DFT results

orthorhombic FeCo2Pd in Pmmm, no. 47 by PET-OMat-S (machine-learned potential) => average volume per atom 12.3 Å³ per atom
rhombohedral Pd4Al3Si in R3, no. 146 by PBE => average volume per atom 14.6 Å³ per atom
rock-salt indium(II) selenide by SCAN => average volume per atom 25.1 Å³ per atom
orthorhombic TiTaN in Cmmm, no. 65 by PET-OMat-S (machine-learned potential) => average volume per atom 13.0 Å³ per atom
cubic FeNi2O4 in Fd-3m, no. 227, +0.8% biaxial strain in the (001) plane by PET-OMAD-S (machine-learned potential) => average volume per atom 9.1 Å³ per atom
Rh2O3(II)-type gallia by PBEsol => average volume per atom 9.5 Å³ per atom [measured: Ga2O3 (C2/m): volume 10.44 Å³/atom (273 K, diffraction)]
cubic Zn3As2 (trizinc diarsenide) in Pn-3m, no. 224, at 3 GPa by LAK => average volume per atom 20.1 Å³ per atom [measured: Zn3As2 (Pn-3m) at ambient pressure: volume 19.61 Å³/atom (diffraction)]
tetragonal ordered AgCl0.5Br0.5 in P4/mmm, no. 123 by PET-MAD-S 1.6 (machine-learned potential) => average volume per atom 21.5 Å³ per atom
rhombohedral Y2Sc3N5 in R-3m, no. 166 by r2SCAN => average volume per atom 12.7 Å³ per atom
monoclinic Pt5Pd3Si8 in Pm, no. 6, at 4.5 GPa by PET-OMAD-S (machine-learned potential) => average volume per atom 14.4 Å³ per atom
monoclinic Fe3CoPdNi in Cm, no. 8, +2.4% uniaxial strain along [001] by SevenNet-l3i5 (machine-learned potential) => average volume per atom 12.3 Å³ per atom
AlN (aluminium nitride), -1% uniaxial strain along [0001] by PET-OMat-S (machine-learned potential) => average volume per atom 10.6 Å³ per atom [measured: unstrained AlN (P63mc): volume 10.43 Å³/atom (diffraction)]
orthorhombic CeNiSn in Pnma, no. 62, started as Pnma by PET-OMat-S (machine-learned potential) => average volume per atom 21.4 Å³ per atom [measured: volume 21.77 Å³/atom (diffraction)]
tetragonal ThCu2Si2 in P4/nmm, no. 129 by PBEsol => average volume per atom 16.2 Å³ per atom
tetragonal Sn2ZrTiO6 in P4mm, no. 99 by r2SCAN => average volume per atom 13.7 Å³ per atom
cubic Na4MnCu3F12 in Im-3m, no. 229 by PBE+U => average volume per atom 13.3 Å³ per atom